DFT results

Task: estimate the HSE result for the BeP$_{2}$ (001) surface (No. 92) (17.0 Å thick film).
Answer: theoretical electronic band gap 2.07 eV

In experiments on Cl3La (P63/m), the band gap is 7.0 eV.
Q: What does MS0 give for hexagonal Cl$_{3}$La (No. 176)?
A: The theoretical electronic band gap is 4.59 eV.

Task: estimate the HSE03 result for the (11-20) surface of Mg2RhSi (P63/mmc) (10.4 Å film).
Answer: theoretical electronic band gap 0.00 eV

Q: What does SOGGA give for the La$_{2}$PPt$_{2}$Sb (11$\bar{2}$0) surface (No. 156) (8.8 Å thick film)?
A: The theoretical electronic band gap is 0.15 eV.

Task: estimate the GGA-PBEsol result for CdHg$_{3}$S$_{3}$Se (No. 38).
Answer: theoretical electronic band gap 0.00 eV

Task: estimate the HISS result for the Co$_{2}$Ge$_{3}$O$_{8}$ (100) surface (No. 12) (14.3 Å thick film).
Answer: theoretical electronic band gap 4.86 eV

Q: What does HSE give for As$_{3}$Hg$_{2}$Mg$_{2}$Rb (No. 47)?
A: The theoretical electronic band gap is 0.49 eV.

Measurements on bulk Ge0.8Si0.2 (alloy, Fd-3m) find a band gap of 0.86 eV (single crystal).
Q: What does HSE06@PBE give for the (100) surface of Ge4Si (C2/m) (17.2 Å film, hydrogen-capped)?
A: The theoretical electronic band gap is 1.29 eV.

Task: estimate the HSEsol result for a film, in (001) orientation, of Co$_{2}$Ni (~10 Å thick ({100} of the parent cubic lattice), outermost Co replaced by Ru).
Answer: theoretical electronic band gap 0.00 eV

Q: What does HSE give for NiSe (No. 164)?
A: The theoretical electronic band gap is 0.00 eV.

Task: estimate the HISS result for the AuBiSe$_{3}$Sr (010) surface (No. 11) (12.2 Å thick film).
Answer: theoretical electronic band gap 1.95 eV

Q: What does PBEsol+DMFT give for the AlNbTiW (110) surface (No. 216) (4.5 Å thick film)?
A: The theoretical electronic band gap is 0.00 eV.